Calculated properties

Calculations on wurtzite MgO in No. 186 with LDA (remark: doubtful: it includes the strain energy of another functional's geometry) yield an energy relative to the rock-salt phase of 142.5 meV/atom.
With PET-OMat-S+D3(BJ) (machine-learned potential), we obtain for SnPtS4 in No. 10 a heat of formation of -0.53 eV atom⁻¹.
In experiments on unstrained Si3N4 (amorphous), the electronic permittivity is 3.8. In experiments on unstrained Si3N4 (phase not stated), the refractive index is 2 (at 500 nm). Calculations on cubic Si3N4 (+1% biaxial strain in the (001) plane, other dimensions held) with PBE yield a lowest Γ-point phonon frequency excluding acoustic modes (imaginary reported as negative) of 292.9 cm⁻¹, an ε∞ (isotropic average) of 5.362, a static refractive index n(0) averaged over directions of 2.316 and a signed birefringence (nε − nω) of -0.009.
With PET-OMat-S (machine-learned potential), we obtain for MoRu in P-6m2 (at 2.5 GPa) a lowest Γ-point phonon frequency excluding acoustic modes (imaginary reported as negative) of 126.6 cm⁻¹.
With r2SCAN, we obtain for ScAuO2 in No. 166 (at 10 GPa) a volume of 13.0 Å³/atom.
Calculations on a free-standing 2D crystal of ordered Hf0.5Zr0.5Se2 with HSE06@PBE yield a calculated VBM–CBM gap of 1.24 eV.
In the lab, unstrained LaB6 (Pm-3m) shows a highest zone-centre phonon of 1256 cm⁻¹ (single crystal, A1g mode, highest of the Raman-active modes, Raman scattering). With PBE, we obtain for LaB6 in No. 221 (+4.5% shear strain between [110] and [001]) (remark: without LO-TO splitting) a highest optical phonon frequency at Γ of 1258 cm⁻¹.
Calculations on LaIrNiAs2 in No. 154 with PBE yield a volume of 20.0 Å³/atom.
Calculations on Sn4Si4C5Ge3 in No. 156 (+2.25% biaxial strain in the (10-10) plane) with rev-vdW-DF2 yield a density of electronic states g(E) within roughly 0.4 eV on either side of the Fermi level of 0.149 states/eV per atom, an E_strain of 7.534 meV/atom and a mean in-plane stress σ∥ (positive = tensile) of 2.852 GPa.
With r2SCAN, we obtain for Fe2PtNi in No. 47 (+3% biaxial strain in the (001) plane) a total magnetic moment per atom of 1.82 Bohr magnetons per atom.
With MACE-MPA-0 (machine-learned potential), we obtain for Cs2PbSnBr6 in P4/mmm a heat of formation of -1.42 eV atom⁻¹.
When ZrCo2 (Fd-3m) is measured, the volume is 13.89 Å³/atom (diffraction). Calculations on ZrCo2 in Fd-3m with EAM (force field) yield a volume of 13.9 Å³/atom.